Simulation summary

DFT (LDA) run on SnC7 (P-43m), on the lattice of GeC7 finished: calculated energy gap = 1.29 eV
DFT (r2SCAN) run on Ag3CuSn2 (Immm) finished: calculated energy gap = 0.00 eV
hybrid DFT (HSE06) run on Al3PAs2 (Imm2) (remark: doubtful: the step to a band edge, which was taken from another method's bands, may not hold here) finished: calculated energy gap = 2.14 eV
DFT (r2SCAN) run on Sn2Pb3Ge5 (R3m) finished: calculated energy gap = 0.00 eV
WC run on LaZn2 (P6/mmm), +2.25% shear strain between [1-100] and [0001] finished: calculated energy gap = 0.00 eV
DFT-PBEsol run on Pd8GeSi7 (Cm) finished: calculated energy gap = 0.00 eV
optB88-vdW run on MoO3 (Ama2) finished: calculated energy gap = 2.10 eV; vs experiment: MoO3 (orthorhombic alpha-MoO3, Pnma): band gap 3.2 eV
hybrid DFT (HSE06) run on SnSe, two-dimensional structure (remark: doubtful: the k-points may have missed a band edge, or a crossing of bands) finished: calculated energy gap = 1.17 eV
LAK run on TaVSe5 (Pmc21) finished: calculated energy gap = 0.00 eV
TPSS run on Cs2PbO3 (Cmc21), at 4 GPa finished: calculated energy gap = 1.82 eV
revTPSS run on Ba2ZrPbO6 (Fm-3m) finished: calculated energy gap = 2.28 eV
hybrid DFT (HSE06) run on ZrSe2 (P-3m1) (remark: doubtful: the step to a band edge, which was taken from another method's bands, may not hold here) finished: calculated energy gap = 0.65 eV; vs experiment: band gap 1.2 eV
AM05 run on CrSi (F-43m) finished: calculated energy gap = 0.00 eV; vs experiment: CrSi (P213): band gap 0 eV (metallic, no gap)
GW (G0W0@PBE) run on HfGeO4 (Pmmn), on the lattice of HfZrO4 finished: calculated energy gap = 1.04 eV
PBE0 run on InGa3Se3S (P3m1), +1% uniaxial strain along [0001] finished: calculated energy gap = 2.42 eV
HSE06@PBE run on LiMg6GaO8 (P4/mmm) finished: calculated energy gap = 4.09 eV
DFT-PBEsol run on In2AlGaO6 (R-3), at 15 GPa finished: calculated energy gap = 2.05 eV
AM05 run on Ti2PtZn (P4/mmm) finished: calculated energy gap = 0.00 eV
DFT-PBE run on ZrSnS2Se2, sheet, +2.4% biaxial strain in its plane finished: calculated energy gap = 0.00 eV
DFT-PBEsol run on GaAlAsSb (R3m), +0.8% biaxial strain in the (0001) plane finished: calculated energy gap = 0.17 eV
optB88-vdW run on SbTaBr8 (P2/m) finished: calculated energy gap = 0.42 eV
hybrid DFT (HSE06) run on In6PAs5 (Pm), +4.5% shear strain between [001] and [100] finished: calculated energy gap = 0.42 eV
HSEsol run on BaPbZr2O6 (I-42m) finished: calculated energy gap = 4.42 eV
SCAN run on ZnCdO2 (P4/mmm), +1.2% biaxial strain in the (100) plane finished: calculated energy gap = 0.00 eV